DFT results

GGA-PBEsol gives TaNbO<sub>5</sub> (tantalum niobium oxide) (P2/m) a formation energy of -2.78 eV/atom.
r2SCANh gives 4H-SnS2 (P63mc) a computed E<sub>gap</sub> of 1.94 eV. Experimentally, it has a band gap of 2.22 eV (4-layer polytype, optical absorption).
SevenNet-l3i5 (machine-learned potential) predicts that Ta<sub>4</sub>N<sub>5</sub> (tantalum nitride) (I4/m) (-2% (110) biaxial strain) has a cell volume per atom of 11.1 A^3/atom.
PBE+D3(BJ) gives TiReS2Se2 (P-6m2) (-1.5% biaxial strain in the (0001) plane) (remark: doubtful) a largest atomic spin magnetic moment of 0.262 μ_B.
GGA-PBEsol gives an ultrathin sheet of VSnSe<sub>4</sub> (vanadium tin selenide) (remark: doubtful) an electronic density of states near the Fermi level (within about 0.2 eV) of 0.465 states/eV per atom, a spin polarization around the Fermi energy of 45.98 % and a largest atomic spin magnetic moment of 0.822 μ_B.
mBJ predicts that Mg<sub>3</sub>Zn<sub>2</sub>S<sub>5</sub> (magnesium zinc sulfide) (Immm) has a computed minimum direct band gap of 2.723 eV.
revPBE+D3(BJ) gives Sn<sub>2</sub>S<sub>2</sub>SeTe (P3m1) (+1.5% (0001) biaxial strain) an electronic density of states near the Fermi level (within about 0.2 eV) of 0.235 states/eV per atom.
revPBE predicts that an ultrathin sheet of WS<sub>2</sub> (tungsten sulfide) has a lowest zone-center optical phonon frequency (negative if imaginary) of 284.2 1/cm.
GGA-PBEsol predicts that rhombohedral Ba<sub>2</sub>BiSbO<sub>6</sub> (+0.8% (10-10) biaxial strain) has a lowest zone-center optical phonon frequency (negative if imaginary) of 52.80 1/cm.
PET-MAD-S 1.6 (machine-learned potential) gives OsPBi (Pmn2<sub>1</sub>) a lowest zone-center optical phonon frequency (negative if imaginary) of 74.50 1/cm.
SevenNet-l3i5 (machine-learned potential) gives ZrNbN2 (P4/mmm) a cell volume per atom of 11.6 A^3/atom.
GGA-PBEsol gives ZrPtSi2 (Pmc21) (+2% uniaxial strain along [010]) a maximum first-shell bond length around silicon of 3.018 Å and a ⟨ε<sub>⊥</sub>⟩ of -0.860 %.
GGA-PBEsol predicts that ilmenite-type MgSiO<sub>3</sub> has a formation energy of -2.85 eV/atom. In the lab, MgSiO3 (R-3) shows a formation enthalpy of -1486.6 kJ/mol (ilmenite, 298 K).
GGA-PBEsol predicts that Ag<sub>2</sub>NiSn intermetallic (Fm-3m) has a cell parameter a of 6.390 Å, a ρ<sub>calc</sub> of 10.01 g/cm3, an average nearest-neighbor distance of 2.767 Å, a min. Ag–1NN distance of 2.767 Å and a maximum first-shell bond length around silver of 2.767 Å.
SevenNet-0 (machine-learned potential) predicts that TbTe2 (P4/nmm) (+0.75% biaxial strain in the (001) plane) has an E(ε) − E(0) of 0.678 meV/atom and a direction-averaged in-plane stress σ<sub>ip</sub> (positive for tension) of 0.480 GPa.
MACE-MPA-0 (machine-learned potential) predicts that PbRuO<sub>4</sub> (lead ruthenium oxide) (P-42<sub>1</sub>m) has a cell volume per atom of 13.0 A^3/atom.
GGA-PBEsol gives marcasite-type RuAs2 (Pnnm) (at 4 GPa) a cell parameter a of 5.399 Å, a cell length b of 6.131 Å, a c-axis length of 2.937 Å, a ρ<sub>calc</sub> of 8.572 g/cm3, an average nearest-neighbor distance of 2.417 Å and a min. Ru–1NN distance of 2.417 Å. In the lab, RuAs2 (Pnnm) shows a = 5.41, b = 6.17 Å (on the paper's own axes). In the lab, RuAs2 (loellingite, Pnnm) at ambient pressure shows a density of 8.364 g/cm³ (298 K).
GGA-PBE predicts that Pr2Ni3Ga7Si2 (Cmcm) has a cell parameter a of 12.92 Å, a cell length b of 7.518 Å and a c-axis length of 9.657 Å.
PBE+U gives EuGe<sub>2</sub>Si<sub>4</sub>C<sub>8</sub> (Imm2) a magnetization M of 0.47 μB per atom.
PBE0@PBE gives BaCdAsF (P4/nmm) a computed minimum direct band gap of 2.359 eV.
GGA-PBE predicts that Pb<sub>2</sub>HfSnO<sub>6</sub> (lead hafnium tin oxide) (Pmm2) (remark: doubtful) has a harmonic mean of the directional hole effective masses of 0.689 m_e.
Stillinger-Weber (force field) gives zinc-blende HgSe (+1.2% (111) biaxial strain) an E(ε) − E(0) of 2.140 meV/atom and a direction-averaged in-plane stress σ<sub>ip</sub> (positive for tension) of 1.005 GPa.
EAM (force field) gives Co<sub>2</sub>Al intermetallic (P-3m1) an elastic constant C<sub>44</sub> of 44.57 GPa, a VRH Poisson's ratio of 0.357, a polycrystalline longitudinal sound velocity of 5.983 km/s, a speed of sound (shear waves, polycrystal) of 2.819 km/s and a Debye temperature from elastic constants of 408.5 K.
GGA-PBE gives Ta<sub>3</sub>TiC<sub>4</sub> (tantalum titanium carbide) (Pmmm) (-1.5% strain applied along the [010] axis) a maximum first-shell bond length around carbon of 2.246 Å and a ⟨ε<sub>⊥</sub>⟩ of 0.212 %.